DFT results

Ge1 Pd2 Si1 (space group No. 26) by DFT-r2SCAN => atomic volume 15.5 Å3/atom
dichromium trisulfide (space group No. 167) by DFT-r2SCAN => atomic volume 17.1 Å3/atom
SnSb4Te7 (space group P21/m) by r²SCAN+rVV10 => atomic volume 34.1 Å3/atom
Se3 Si1 Zr3 (space group No. 214) by DFT-r2SCAN => atomic volume 22.4 Å3/atom
C1 Cr3 V3 (space group No. 227) by DFT-r2SCAN => atomic volume 11.4 Å3/atom
Al1 Sn2 Y2 (space group No. 71) by DFT-r2SCAN => atomic volume 25.4 Å3/atom
Ag5 Cl8 Cs1 (space group No. 2) by r²SCAN+rVV10 => atomic volume 24.3 Å3/atom
In2 Pt1 Y6 (space group No. 189) by DFT-r2SCAN => atomic volume 28.3 Å3/atom
La1 Ni1 O6 Pu1 (space group No. 163) by r²SCAN+U => atomic volume 14.2 Å3/atom
monoclinic caesium lithium sulphate by DFT-r2SCAN => atomic volume 16.2 Å3/atom [lab value: CsLiSO4 (Pnma): volume 16.25 Å³/atom (diffraction)]
Ni3Rh2 (space group Immm) by DFT-r2SCAN => atomic volume 12.1 Å3/atom
Ce2PuSb2N2 (space group C2/m) by DFT-r2SCAN => atomic volume 23.0 Å3/atom
Mn1 Si1 Yb1 (space group No. 62) by DFT-r2SCAN => atomic volume 19.1 Å3/atom [lab value: volume 17.87 Å³/atom (diffraction)]
Cl8 Cs1 V2 (space group No. 12) by r²SCAN+U+rVV10 => atomic volume 31.4 Å3/atom
copper(II) hexafluorotitanate (space group No. 2) by r²SCAN+U => atomic volume 12.7 Å3/atom
H5 Li4 Tc1 (space group No. 87) by DFT-r2SCAN => atomic volume 8.1 Å3/atom
Fe2 Ni3 Pt2 (space group No. 12) by DFT-r2SCAN => atomic volume 12.5 Å3/atom
F8 Hf1 K1 Na2 (space group No. 10) by DFT-r2SCAN => atomic volume 15.4 Å3/atom
Fe1 N3 Np1 Rb1 (space group No. 2) by DFT-r2SCAN => atomic volume 18.5 Å3/atom
indium monofluoride (space group No. 39) by r²SCAN+rVV10 => atomic volume 19.0 Å3/atom
Bi2 C1 Sc2 Y2 (space group No. 139) by DFT-r2SCAN => atomic volume 23.6 Å3/atom
C4H6HgN8S2 (space group P21/c) by r²SCAN+rVV10 => atomic volume 11.5 Å3/atom [lab value: volume 12.20 Å³/atom (293 K, diffraction)]
Cr1 Mn1 P2 (space group No. 31) by DFT-r2SCAN => atomic volume 13.9 Å3/atom
Li4V5O10 (space group P1) by r²SCAN+U => atomic volume 9.4 Å3/atom
Ac1 O5 Sb1 Zn1 (space group No. 15) by DFT-r2SCAN => atomic volume 13.9 Å3/atom
Ge1 La8 Sb3 Te4 (space group No. 166) by r²SCAN+rVV10 => atomic volume 33.9 Å3/atom
Au2 In1 Pd1 (space group No. 123) by DFT-r2SCAN => atomic volume 17.5 Å3/atom
Fr1 Li2 Te2 (space group No. 129) by r²SCAN+rVV10 => atomic volume 29.9 Å3/atom
Ba1 In2 Sn1 (space group No. 11) by DFT-r2SCAN => atomic volume 33.1 Å3/atom
Pd1 Y1 (space group No. 62) by DFT-r2SCAN => atomic volume 22.2 Å3/atom
B1 C1 Ti2 (space group No. 63) by DFT-r2SCAN => atomic volume 10.5 Å3/atom
TaBe (space group Cmcm) by DFT-r2SCAN => atomic volume 13.0 Å3/atom